First-principles data

AlBNP in Pmm2, (010) in-plane biaxial strain of -1%; r2SCAN-L; calculated band gap: 0.00 eV
PtPdAgGa in Cmm2; r²SCAN; calculated band gap: 0.00 eV
paramontroseite vanadium(IV) oxide in Pnma, ε_biax = +2% in the (001) plane, all other strains zero; HISS (remark: doubtful); calculated band gap: 2.34 eV; vs lab value: unstrained VO2 (phase not stated): band gap 0.6 eV (approximate value)
CuAu-ordered In₀.₅Ga₀.₅P, uniaxial strain ∥ [001]: -1%; DD-r2SCANH; calculated band gap: 1.84 eV; vs lab value: unstrained In0.5Ga0.5P (alloy, F-43m): band gap 1.9 eV (295 K)
Zr₄ZnInN₂ in P-6m2, same cell size and shape as Ti₄ZnInN₂; HSE06; calculated band gap: 0.00 eV
B₂PAs in Pmc2₁, (001) in-plane biaxial strain of +2.4%; r²SCAN; calculated band gap: 0.90 eV
CdZn₄S₃Te₂ in R3m, pressurized to 4 GPa; vdW-DF-cx; calculated band gap: 0.36 eV
Hg8S3SeTe4 in P3m1, on the lattice of Cd8S3SeTe4; LDA; calculated band gap: 0.00 eV